First-principles data

Compound	Space group	System	observed	Method	Remark	Result
FePtPd2	No. 216	-	-	SevenNet-0 (machine-learned potential)	-	C11 163.9 GPa; C12 189.5 GPa; C44 62.71 GPa
YScInN3	No. 156	+3.6% shear strain between [11-20] and [0001]	-	DFT (PBEsol)	doubtful	hole effective mass (harmonic mean over directions) 0.507 m0
MnFeCo3Ni3	No. 166	-	-	DFT (PBEsol)	-	net magnetization 1.38 Bohr magnetons per atom
palladium ditelluride	No. 164	-	melting point = 1025 K	r2SCAN meta-GGA	-	density of electronic states g(E) within roughly 0.2 eV on either side of the Fermi level 0.460 states/eV per atom; mean carrier speed at the Fermi energy 6.545 10⁵ m/s; T_m 890.6 K
Ni2Au2CdGe	No. 187	-	-	DFT (PBE)	-	E_form 0.02 eV/atom
NaW2O6	No. 225	-	-	r2SCAN meta-GGA	doubtful: it includes the strain energy of another functional's geometry	E_form -2.31 eV/atom
Sn4Se3S	No. 221	+3.6% biaxial strain in the (111) plane, other dimensions held	-	SevenNet-0 (machine-learned potential)	-	strain energy 20.99 meV atom⁻¹; mean biaxial stress (tension positive) 3.142 GPa
MoCoZn2	No. 123	+6.75% shear strain between [001] and [110]	-	WC	-	net magnetization 0.39 Bohr magnetons per atom